DFT results

We ran GGA-PBE on the (11-20) surface of PbSnSeTe [R3m] (4.4 Å film) and found that its ionization potential is 4.6 eV.

We ran GGA-PBEsol on zircon-type ScPO4 [I41/amd] and found that its heat of formation is -3.0 eV per atom.

When beta-CuCl is calculated with PET-OMAD-S (machine-learned potential), the mean atomic volume is 18 A^3/atom. In experiments on CuCl (P63mc), the volume is 21.25 Å³/atom (diffraction).

When ZrTe$_{2}$ [P$\bar{3}$m1] is calculated with DFT-LDA, the mean atomic volume is 27 A^3/atom.

When a (1 1 0)-oriented surface of Ta$_{2}$ReRu [Fm$\bar{3}$m] (6.8 Å thin film) is calculated with GGA-PBE, the surface energy per unit area is 2.6 J/m2.

We ran GGA-PBE on a (11$\bar{2}$0)-oriented surface of Cd$_{2}$PI [P3m1] (6.5 Å thin film) and found that its electron affinity is 3.8 eV.

We ran HSE06+D3(BJ) on a (010)-oriented film of CaSb$_{2}$ (slab thickness of about 9 Å) and found that its calculated band gap is 0.0 eV.

We ran GGA-PBEsol on a (11$\bar{2}$0)-oriented surface of MoP [P6$_{3}$/mmc] (8.0 Å thin film) and found that its surface energy per unit area is 2.5 J/m2.